Calculations on the (0001) surface of β-Ge3N4 (space group P63/m) (6.2 Å film) with HSE06@PBE yield an electron affinity χ of 4.82 eV.

With LDA, we obtain for the (010) surface of TiVO4 (space group Cmmm) (9.7 Å film) a specific surface energy of 0.76 J m⁻².

Calculations on the (001) surface of Pd2Au (space group Cmcm) (4.0 Å film) with EAM (force field) yield a specific surface energy of 1.45 J m⁻².

Calculations on the (100) surface of CoAsP (space group P21) (5.2 Å film) with PBE yield a workfunction of 4.69 eV.

With PBE0@PBE, we obtain for a (0001) slab of gallium aluminum oxide (GaAlO3) (space group R-3) (4.5 Å film) an electron affinity χ of 2.40 eV.

Calculations on the point defect Vac_Te[0] (site 2 of 2) in WMoS3Te (space group P3m1) (36-atom cell, from the pure elements) with MACE-MPA-0+D3(BJ) (machine-learned potential) yield an E_f of 1.19 eV.

With PBE, we obtain for the (110) surface of VPtNi (space group Pmmm) (8.5 Å film) a workfunction of 4.84 eV.

With r2SCAN, we obtain for the point defect Vac_Zr[0] in Zr2AlC MAX phase (space group P6_3/mmc) (32-atom cell) a density of states within about 0.4 eV of the Fermi energy of 0.477 states/eV per atom.

With PBEsol+SOC, we obtain for a (010) film of NiCu2 (about 7 Å thick, with Au for the outermost Cu) (remark: doubtful) a density of states within about 0.2 eV of the Fermi energy of 0.816 states/eV per atom.

In the lab, the (110) surface of AlSb (F-43m) shows an ionisation energy of 5.15 eV (single crystal, (110) face, photoelectric threshold). With PBE, we obtain for a (110) slab of B3 aluminum antimonide (10.9 Å film) an ionization potential (IP) of 4.83 eV.

Calculations on Si substituting for Al in Sc2InAlO6 (space group R3) (1 in 4) with PBEsol (remark: doubtful) yield a total spin magnetic moment of the cell of 0.230 μB and a highest spin magnetic moment among all atomic sites of 0.007 μB.

Calculations on the point defect Vac_Si[0] (site 2 of 2) in Si3GeO8 (space group C2) (24-atom cell) with PBE yield a mean outward relaxation of the nearest neighbours around the defect of -0.165 Å and a maximum host-atom displacement Δr_max of 0.508 Å.

With PBE, we obtain for Pt2SiGe (space group Pmc2_1) (remark: doubtful: it includes the strain energy of another functional's geometry) an enthalpy of formation of -0.53 eV per atom.

With r2SCAN, we obtain for a (010) slab of cadmium mercury zinc telluride (CdHgZnTe3) (space group Imm2) (9.0 Å film) an average nearest-neighbor distance ⟨d_NN⟩ of 2.706 Å, a film thickness t from the outermost nuclear positions of 7.341 Å and a closest atom–atom distance of 2.598 Å.

When Si (Fd-3m) is measured, the shear modulus is 66.2 GPa, the Young's modulus is 162 GPa, the C11 is 167.4 GPa (diamond structure, elastic wave velocity), the C12 is 63.9 GPa (diamond cubic, single crystal, 300 K, picosecond acoustics phonon imaging), the C44 is 80 GPa (single crystal, 300 K) and the Poisson's ratio is 0.28 (diamond cubic, 300 K, (100) orientation). Calculations on c-silicon with rSCAN yield a modulus of rigidity (Hill average) of 69.75 GPa, a VRH Young's modulus of 168.9 GPa, a single-crystal elastic constant C11 of 169.2 GPa, a single-crystal elastic constant C12 of 61.36 GPa, a single-crystal elastic constant C44 of 82.87 GPa and a Poisson's ratio (Voigt–Reuss–Hill average) of 0.211.

With PBEsol, we obtain for the (11-20) surface of Ga3As2Sb (space group P3m1) (8.3 Å film) an average nearest-neighbor distance ⟨d_NN⟩ of 2.484 Å, a film thickness t from the outermost nuclear positions of 7.190 Å and a closest atom–atom distance of 2.441 Å.